r2SCAN+D3(BJ) gives NbOCl2Br in #12 a density of 3.585 g/cm³, a mean distance to the nearest neighbour of 2.219 Å, a lattice constant a of 13.09 Å, a lattice constant b of 3.799 Å, a lattice constant c of 11.30 Å and a β of the conventional cell of 121.1 °.

DFT-r2SCAN predicts that MnP-type NiGe (uniaxially strained by -2% along [001]) has a lattice constant a of 5.320 Å, a lattice constant b of 3.486 Å, a lattice constant c of 5.690 Å, a density of 8.266 g/cm³, a mean distance to the nearest neighbour of 2.320 Å and a shortest distance from Ni to its first shell of neighbours of 2.320 Å. Measurements on NiGe (Pnma) find a = 5.4, b = 3.45, c = 5.85 Å (powder, X-ray diffraction, on the paper's own axes).

MACE-MPA-0 (machine-learned potential) predicts that Mg4GeSe5 in #87 has a volume of 21.4 Å³ per atom.

DFT-r2SCAN predicts that MgSnS2 in #156 has a density of 3.466 g/cm³, a mean distance to the nearest neighbour of 2.525 Å, a lattice constant a of 4.010 Å, a lattice constant c of 7.124 Å and a mean distance from the S site to its first shell of neighbours of 2.567 Å.